Computed values

formula & space group & system & theory & result & observed \\
\hline
Ir₂CrTiB₂ & No. 189 & - & DFT (PBE) & lattice parameter a 8.583 Å; lattice parameter c 3.187 Å & a = 8.55 Å (X-ray diffraction) \\
ordered Mg₀.₅Zn₀.₅O & No. 115 & -0.8% biaxial strain in the (110) plane & DFT (PBE) & lattice parameter a 3.283 Å; lattice parameter c 4.527 Å; calculated density 4.143 g/cm3; nearest-neighbor distance averaged over all atoms 1.989 Å; minimum first-shell distance around Zn 2.004 Å; longest center-to-vertex distance in the Zn coordination polyhedron 2.004 Å & - \\
Cu₃AsS₄ & No. 31 & +1.5% biaxial strain in the (001) plane & DFT (PBE) & lattice parameter a 7.576 Å; b lattice parameter 6.570 Å; lattice parameter c 6.127 Å; calculated density 4.288 g/cm3; nearest-neighbor distance averaged over all atoms 2.300 Å; minimum first-shell distance around As 2.300 Å & Cu3AsS4 (Pmn21): a = 7.413, b = 6.44, c = 6.158 Å (diffraction, on the paper's own axes); unstrained Cu3AsS4 (orthorhombic, Pmn21): density 4.37 g/cm³ (experimental) \\
Ru₃Co₃MoW & No. 187 & - & DFT (PBE) & lattice parameter a 5.346 Å; lattice parameter c 4.217 Å; calculated density 12.09 g/cm3; nearest-neighbor distance averaged over all atoms 2.600 Å; minimum first-shell distance around Mo 2.601 Å; longest center-to-vertex distance in the Mo coordination polyhedron 2.674 Å & - \\
ordered NaAlSi₀.₅Ge₀.₅ & No. 99 & - & DFT (PBE) & lattice parameter a 4.162 Å; lattice parameter c 7.390 Å; calculated density 2.603 g/cm3; nearest-neighbor distance averaged over all atoms 2.776 Å & - \\
ordered W₀.₅Mo₀.₅SSe & No. 156 & - & PBE+D3(BJ) & lattice parameter a 3.212 Å; lattice parameter c 12.39 Å; calculated density 7.529 g/cm3; nearest-neighbor distance averaged over all atoms 2.447 Å & - \\
MoHfTi₂Si₄ & No. 25 & - & DFT (PBE) & lattice parameter a 3.590 Å; b lattice parameter 7.502 Å; lattice parameter c 4.625 Å; calculated density 6.434 g/cm3; nearest-neighbor distance averaged over all atoms 2.592 Å; minimum first-shell distance around Si 2.552 Å & - \\
nickeline (NiAs) & - & at 5 GPa & DFT (PBEsol) & lattice parameter a 3.564 Å; lattice parameter c 4.898 Å; calculated density 8.233 g/cm3; nearest-neighbor distance averaged over all atoms 2.395 Å; minimum first-shell distance around Ni 2.395 Å; longest center-to-vertex distance in the Ni coordination polyhedron 2.449 Å & NiAs (B8_1, P63/mmc) at ambient pressure: a = 3.619, c = 5.044 Å; NiAs (nickeline, P63/mmc) at ambient pressure: density 7.78 g/cm³ (specific gravity) \\
GaW₄S₈ & No. 216 & - & DFT (PBE) & lattice parameter a 9.810 Å; calculated density 7.468 g/cm3; nearest-neighbor distance averaged over all atoms 2.351 Å & - \\
ordered Mg₀.₅Zn₀.₂₅Hg₀.₂₅S₀.₂₅Te₀.₇₅ & No. 25 & -0.5% biaxial strain in the (001) plane & DFT (r2SCAN) & lattice parameter a 4.352 Å; b lattice parameter 8.892 Å; lattice parameter c 6.143 Å; calculated density 5.095 g/cm3; nearest-neighbor distance averaged over all atoms 2.593 Å; minimum first-shell distance around Zn 2.495 Å & - \\
Pd2Ni3 & R-3m & - & DFT (PBE) & lattice parameter a 2.663 Å; lattice parameter c 31.50 Å; calculated density 10.01 g/cm3; nearest-neighbor distance averaged over all atoms 2.561 Å & - \\
Bi & P4/nmm & - & DFT (PBE) & lattice parameter a 4.642 Å; lattice parameter c 3.271 Å; calculated density 9.846 g/cm3; nearest-neighbor distance averaged over all atoms 3.271 Å; minimum first-shell distance around Bi 3.271 Å; longest center-to-vertex distance in the Bi coordination polyhedron 3.283 Å & Bi (rhombohedral, R-3m): density 9.8 g/cm³ (298 K) \\
ZnSiO₃ & No. 44 & -2% biaxial strain in the (010) plane & DFT (PBEsol) & lattice parameter a 2.696 Å; b lattice parameter 11.01 Å; lattice parameter c 5.750 Å; calculated density 5.507 g/cm3; nearest-neighbor distance averaged over all atoms 1.813 Å; minimum first-shell distance around O 1.742 Å & unstrained ZnSiO3 (amorphous): density 3.86 g/cm³ (glass) \\
GaAl3P2As2 & Pm & +1% biaxial strain in the (001) plane & DFT (PBE) & lattice parameter a 5.665 Å; b lattice parameter 4.015 Å; lattice parameter c 7.912 Å; calculated density 3.345 g/cm3; nearest-neighbor distance averaged over all atoms 2.414 Å; minimum first-shell distance around P 2.387 Å & - \\
Zn₄CdMgO₆ & No. 8 & -1.6% uniaxial strain along [010] & DFT (PBE) & lattice parameter a 17.61 Å; b lattice parameter 3.285 Å; lattice parameter c 5.385 Å; calculated density 5.268 g/cm3; nearest-neighbor distance averaged over all atoms 2.007 Å; minimum first-shell distance around Mg 1.946 Å & - \\
wurtzite AlP & - & at 4 GPa & DFT (PBEsol) & lattice parameter a 3.807 Å; lattice parameter c 6.252 Å; calculated density 2.452 g/cm3; nearest-neighbor distance averaged over all atoms 2.334 Å; minimum first-shell distance around Al 2.334 Å; longest center-to-vertex distance in the Al coordination polyhedron 2.343 Å & AlP (cubic, F-43m) at ambient pressure: density 2.4 g/cm³ (300 K) \\
Ga2B2N3Sb & Pmm2 & at 2 GPa & rev-vdW-DF2 & lattice parameter a 3.191 Å; lattice parameter c 5.714 Å; calculated density 4.919 g/cm3; nearest-neighbor distance averaged over all atoms 1.663 Å; mean bond length between the Sb site and its 2 nearest neighbours 2.027 Å & - \\
ordered SrHf₀.₅Zr₀.₅O₃ & No. 123 & at 10 GPa & DFT (PBEsol) & lattice parameter a 5.719 Å; lattice parameter c 4.043 Å; calculated density 6.794 g/cm3; nearest-neighbor distance averaged over all atoms 2.185 Å; minimum first-shell distance around Hf 2.013 Å; longest center-to-vertex distance in the Hf coordination polyhedron 2.022 Å & - \\
TaCrS₄ & No. 65 & +1.5% uniaxial strain along [010] & DFT (PBEsol) & lattice parameter a 8.005 Å; b lattice parameter 8.280 Å; lattice parameter c 3.369 Å; calculated density 5.371 g/cm3; nearest-neighbor distance averaged over all atoms 2.351 Å; minimum first-shell distance around Cr 2.290 Å & - \\
GeBiGaTe₄ & No. 160 & - & rev-vdW-DF2 & lattice parameter a 4.227 Å; lattice parameter c 40.22 Å; calculated density 6.899 g/cm3; nearest-neighbor distance averaged over all atoms 2.941 Å; minimum first-shell distance around Bi 3.054 Å; longest center-to-vertex distance in the Bi coordination polyhedron 3.268 Å & - \\
RhSr₂O₄ & No. 139 & - & DFT (PBE) & lattice parameter a 3.926 Å; lattice parameter c 12.75 Å; calculated density 5.782 g/cm3; nearest-neighbor distance averaged over all atoms 2.132 Å & a = 3.85, c = 12.9 Å (K2NiF4 type, sample not phase-pure, X-ray diffraction) \\
Mn₈Cs₃O₁₇ & No. 12 & - & PBE+U & lattice parameter a 16.26 Å; b lattice parameter 4.020 Å; lattice parameter c 11.77 Å; angle between the a and c axes of the conventional cell 97.30 degrees & - \\
tetragonal perovskite TiPbO₃ & - & - & DFT (r2SCAN) & lattice parameter a 3.867 Å; lattice parameter c 4.363 Å; calculated density 7.714 g/cm3; nearest-neighbor distance averaged over all atoms 1.994 Å; minimum first-shell distance around O 1.761 Å; longest center-to-vertex distance in the O coordination polyhedron 1.977 Å & a = 3.897, c = 4.144 Å (tetragonal), density 7.9 g/cm³ (single crystal) \\
SeS₂ & No. 5 & at 4 GPa & PBE+D3(BJ) & lattice parameter a 6.597 Å; b lattice parameter 3.862 Å; lattice parameter c 9.421 Å; calculated density 3.960 g/cm3; nearest-neighbor distance averaged over all atoms 2.151 Å; minimum first-shell distance around Se 2.299 Å & - \\
NiCo₃Si₄ & No. 146 & -1.5% biaxial strain in the (0001) plane & DFT (PBE) & lattice parameter a 6.183 Å; lattice parameter c 7.819 Å; calculated density 6.694 g/cm3; nearest-neighbor distance averaged over all atoms 2.307 Å; minimum first-shell distance around Ni 2.325 Å; longest center-to-vertex distance in the Ni coordination polyhedron 2.724 Å & - \\
NiPdPtFe₃ & No. 38 & -1.6% uniaxial strain along [100] & DFT (PBE) & lattice parameter a 2.631 Å; b lattice parameter 7.444 Å; lattice parameter c 15.95 Å; calculated density 11.22 g/cm3; nearest-neighbor distance averaged over all atoms 2.576 Å; minimum first-shell distance around Fe 2.528 Å & - \\
Ge₆SeTe₅ & No. 8 & -2% biaxial strain in the (001) plane & DFT (r2SCAN) & lattice parameter a 7.584 Å; b lattice parameter 4.068 Å; lattice parameter c 20.82 Å; calculated density 5.970 g/cm3; nearest-neighbor distance averaged over all atoms 2.749 Å; minimum first-shell distance around Ge 2.634 Å & - \\
CuNa₃O₃ & No. 136 & -1.5% biaxial strain in the (110) plane & DFT (PBEsol) & lattice parameter a 9.136 Å; lattice parameter c 4.369 Å; calculated density 3.289 g/cm3; nearest-neighbor distance averaged over all atoms 2.008 Å; minimum first-shell distance around Cu 1.819 Å; longest center-to-vertex distance in the Cu coordination polyhedron 1.874 Å & - \\
ZrHfAl₄C₅ & No. 160 & - & DFT (PBE) & lattice parameter a 3.341 Å; lattice parameter c 41.05 Å; calculated density 5.494 g/cm3; nearest-neighbor distance averaged over all atoms 2.092 Å; minimum first-shell distance around C 1.949 Å; longest center-to-vertex distance in the C coordination polyhedron 2.383 Å & - \\
TaPt4S10 & C2/m & -3% biaxial strain in the (100) plane & PBE+D3(BJ) & lattice parameter a 21.48 Å; b lattice parameter 3.434 Å; lattice parameter c 7.686 Å; calculated density 8.042 g/cm3; nearest-neighbor distance averaged over all atoms 2.388 Å; minimum first-shell distance around S 2.369 Å & - \\
VLi₈O₆ & No. 148 & +0.75% biaxial strain in the (0001) plane & DFT (PBEsol) & lattice parameter a 5.352 Å; lattice parameter c 14.72 Å; calculated density 2.761 g/cm3; nearest-neighbor distance averaged over all atoms 1.917 Å; minimum first-shell distance around Li 1.881 Å; longest center-to-vertex distance in the Li coordination polyhedron 2.465 Å & - \\
K3VO4 & I-42m & at 4 GPa & DFT (PBE) & lattice parameter a 5.501 Å; lattice parameter c 10.04 Å; calculated density 2.538 g/cm3; nearest-neighbor distance averaged over all atoms 2.043 Å & K3VO4 (I-42m) at ambient pressure: a = 5.93, c = 8.11 Å (diffraction) \\